Simulation summary

cubic perovskite CsCaCl3 [Pm-3m] | r2SCAN+rVV10 | volume 30.9 Å³ per atom
Mo2C [Pbcn, No. 60] | RPBE | volume 12.7 Å³ per atom
SbTeI [C2/m, No. 12] | GGA-PBE | volume 39.8 Å³ per atom [expt.: volume = 34.63 Å³/atom (diffraction)]
cubic perovskite ZnKF3 | vdW-DF-cx | volume 13.5 Å³ per atom [expt.: volume = 13.29 Å³/atom (diffraction)]
SnGa4S7 [Pc, No. 7] | LAK | volume 24.3 Å³ per atom [expt.: volume = 22.91 Å³/atom (293 K, diffraction)]
β-AlK3F6 | PBE+D3 | volume 15.5 Å³ per atom
Pd3P2S8 [P-3m1, No. 164] | RPBE (remark: it relaxed far from the starting structure) | volume 39.8 Å³ per atom [expt.: volume = 22.54 Å³/atom (diffraction)]
InRbS2 [C2/c, No. 15] | vdW-DF3-opt2 | volume 29.4 Å³ per atom [expt.: volume = 29.33 Å³/atom (diffraction)]
In2Te3 [Imm2, No. 44] | BLYP | volume 42.9 Å³ per atom [expt.: In2Te3 (F-43m): volume = 35.18 Å³/atom (diffraction)]
roquesite (InCuS2) | AM05 | volume 20.9 Å³ per atom [expt.: volume = 21.04 Å³/atom (diffraction)]
full-Heusler SnTiNi2 | optB88-vdW | volume 14.3 Å³ per atom [expt.: volume = 14.11 Å³/atom (diffraction)]
HoN [Fm-3m, No. 225] | LAK | volume 14.7 Å³ per atom [expt.: volume = 14.44 Å³/atom (diffraction)]
NdB4 [P4/mbm] | r2SCAN0 | volume 10.7 Å³ per atom [expt.: volume = 10.56 Å³/atom (diffraction)]
EuSe2 [I4/mcm, No. 140] | r2SCAN+rVV10 | volume 25.5 Å³ per atom
ilmenite NaBiO3 [R-3] | r2SCANh | volume 14.2 Å³ per atom [expt.: volume = 14.30 Å³/atom (diffraction)]
InAgTe2 [I-42d, No. 122] | r²SCAN | volume 34.2 Å³ per atom [expt.: volume = 33.02 Å³/atom (diffraction)]
B2 IrLu [Pm-3m, No. 221] | revPBE | volume 19.3 Å³ per atom [expt.: volume = 18.50 Å³/atom (diffraction)]
L12 Au3Pd [Pm-3m, No. 221] | r²SCAN | volume 16.9 Å³ per atom
Nb2C [Pnma] | PBE0 | volume 13.8 Å³ per atom
Th3N4 [R-3m] | vdW-DF2 | volume 18.3 Å³ per atom [expt.: volume = 16.94 Å³/atom (diffraction)]
fluorite CeO2 | HSEsol | volume 12.8 Å³ per atom [expt.: volume = 13.20 Å³/atom (diffraction)]
Lu7CsSe11 [Cmce, No. 64] | r2SCAN0 | volume 28.7 Å³ per atom [expt.: volume = 28.19 Å³/atom (293 K, diffraction)]
CrPdO2 [R-3m, No. 166] | SCAN | volume 11.1 Å³ per atom
double perovskite FeNaCs2Cl6 [Fm-3m, No. 225] | r2SCAN+U+rVV10 | volume 27.0 Å³ per atom [expt.: volume = 27.64 Å³/atom (300 K, diffraction)]